DFT results

Q: What does GFN1-xTB (tight binding) give for Ag8 Si1 (space group I4/mmm, no. 139)?
A: The V/N is 18.3 A^3/atom.

Task: estimate the HSE12s result for BaRu2AsP (space group I4mm).
Answer: V/N 20.3 A^3/atom

Q: What does PBEsol give for Co1 Ni5 Pd3 Pt1 (space group Pm, no. 6)?
A: The V/N is 12.3 A^3/atom.

Q: What does rev-vdW-DF2 give for SnTe (stannous telluride) (space group Pnma, no. 62) (-0.5% uniaxial strain parallel to [010])?
A: The V/N is 32.1 A^3/atom.
Measurements on unstrained SnTe (Fm-3m) find a volume of 31.45 Å³/atom (diffraction).

Q: What does EAM (force field) give for Co2 Cu1 Zr2 (space group Immm, no. 71) (remark: doubtful: it relaxed to a cell whose proportions differ from the given one's by over 8%)?
A: The V/N is 15.3 A^3/atom.

Task: estimate the PBEsol result for Au3 Cu1 O8 Rb4 (space group Cm, no. 8) (external pressure of 0.5 GPa).
Answer: V/N 20.6 A^3/atom

Task: estimate the HSE06+D3 result for Bi1 P1 Te1 Zn1 (space group R$\bar{3}$m, no. 166) (biaxial ε$_{∥}$ = -1%, (0001) plane).
Answer: V/N 25.4 A^3/atom

Q: What does r2SCAN give for Ru2 Si4 Ta1 Ti1 (space group P4mm, no. 99)?
A: The V/N is 14.7 A^3/atom.

Task: estimate the PET-OMat-S+D3(BJ) (machine-learned potential) result for C$_{24}$H$_{22}$N$_{2}$O$_{4}$ (space group P$\bar{1}$, no. 2).
Answer: V/N 8.9 A^3/atom
Measurements on it find a volume of 9.49 Å³/atom (293 K, diffraction).

Q: What does BEEF-vdW give for Mo1 Ni1 Ru2 (space group P4/mmm, no. 123)?
A: The V/N is 13.6 A^3/atom.

Q: What does LDA give for As4 In5 N1 (space group I4/mmm, no. 139)?
A: The V/N is 20.6 A^3/atom.

Q: What does PET-MAD-S 1.6 (machine-learned potential) give for Mo (space group Im-3m) (+1.2% uniaxial strain along [001])?
A: The V/N is 15.9 A^3/atom.
Experimentally, unstrained Mo (Im-3m) has a volume of 15.59 Å³/atom (diffraction).

Task: estimate the r2SCAN result for O4 Ti1 V1 (space group C2/m, no. 12).
Answer: V/N 11.7 A^3/atom

Task: estimate the rVV10 result for C$_{10}$H$_{24}$N$_{2}$NiO$_{6}$ (space group C2, no. 5) (external pressure of 3 GPa).
Answer: V/N 7.4 A^3/atom
Experimentally, C10H24N2NiO6 (C2) at ambient pressure has a volume of 8.98 Å³/atom (293 K, diffraction).

Q: What does Stillinger-Weber (force field) give for Hg1 Se1 Te1 Zn1 (space group Pmm2, no. 25)?
A: The V/N is 28.0 A^3/atom.

Q: What does r2SCAN give for Fe3 Ni2 Pt1 Rh2 (space group Cm, no. 8)?
A: The V/N is 12.8 A^3/atom.

Q: What does SOGGA11 give for Bi1 Th1 (space group R$\bar{3}$m, no. 166)?
A: The V/N is 28.8 A^3/atom.

Q: What does rev-vdW-DF2 give for Mo1 Nb1 S8 Ti2 (space group Pmm2, no. 25)?
A: The V/N is 18.7 A^3/atom.

Task: estimate the SevenNet-0 (machine-learned potential) result for CaB$_{4}$O$_{7}$ (calcium tetraborate) (space group Cmcm, no. 63) (biaxial ε$_{∥}$ = +2.4%, (001) plane).
Answer: V/N 8.7 A^3/atom

Task: estimate the r²SCAN0 result for Ga2 Mg1 N4 Sn1 (space group Pmm2, no. 25).
Answer: V/N 11.8 A^3/atom

Task: estimate the PET-OMat-S (machine-learned potential) result for Co6 Ge4 Pt1 (space group P3m1, no. 156) (biaxial ε$_{∥}$ = -1.5%, (0001) plane).
Answer: V/N 13.2 A^3/atom

Q: What does HSE06 give for B2 Co3 Ga2 (space group Cmmm, no. 65)?
A: The V/N is 9.6 A^3/atom.

Q: What does r2SCAN give for Co6Sn5Al (space group Cmmm) (+2.4% biaxial strain in the (010) plane)?
A: The V/N is 14.9 A^3/atom.

Task: estimate the r2SCAN result for Co1 Sn1 Zn2 (space group P6$_{3}$/mmc, no. 194).
Answer: V/N 15.6 A^3/atom